formula & symmetry & system & method & remark & result & experiment \\
\hline
Ti4ZrFe5 & P4/mmm & - & LDA & - & computed band gap Eg 0.00 eV & - \\
Na3K3Zn2NiO6 & P31m & - & vdW-DF2 & - & magnetic moment 0.19 Bohr magnetons per atom & - \\
Ag3Cu4Pt & Pmm2 & - & LDA & - & computed band gap Eg 0.00 eV & - \\
As4Ba2MgZn & I-4m2 & - & WC & - & computed band gap Eg 0.00 eV & - \\
O4SiZr & Cmmm & - & PBEsol & without LO-TO splitting & maximum zone-center phonon frequency (no LO-TO splitting) 833 cm⁻¹ & O4SiZr (zircon, tetragonal, I41/amd): highest zone-centre phonon = 1008 cm⁻¹ (Raman spectroscopy) \\
L12 Cu3Pd & Pm-3m & - & PBEsol & - & bulk modulus B0 178 GPa & - \\
MoTaW5 & Fmm2 & - & r2SCAN & - & largest Ta–ligand distance in the first coordination shell 2.809 Å & - \\
Au6InSb & Pmm2 & under uniaxial strain of +1.5% in the [100] direction & PBEsol & - & mean atomic volume 18.4 A^3/atom & - \\
Ni5CdP & P4/mmm & - & SevenNet-l3i5 (machine-learned potential) & - & E_f -0.20 eV/atom & - \\
Co3FeNi3 & P6_3/m & - & EAM (force field) & - & C44 53.57 GPa; polycrystalline Poisson's ratio ν (Hill average) 0.329; polycrystalline longitudinal sound velocity 5.353 km s⁻¹; transverse acoustic velocity vT in polycrystalline form 2.701 km s⁻¹; elastic Debye temperature θD 404.1 K & - \\
TaW2SiGe & Pmc21 & - & r2SCAN & - & mean atomic volume 15.3 A^3/atom & - \\
CdO6Ta2 & C2/m & - & HSE06 & - & computed smallest direct gap 5.468 eV & - \\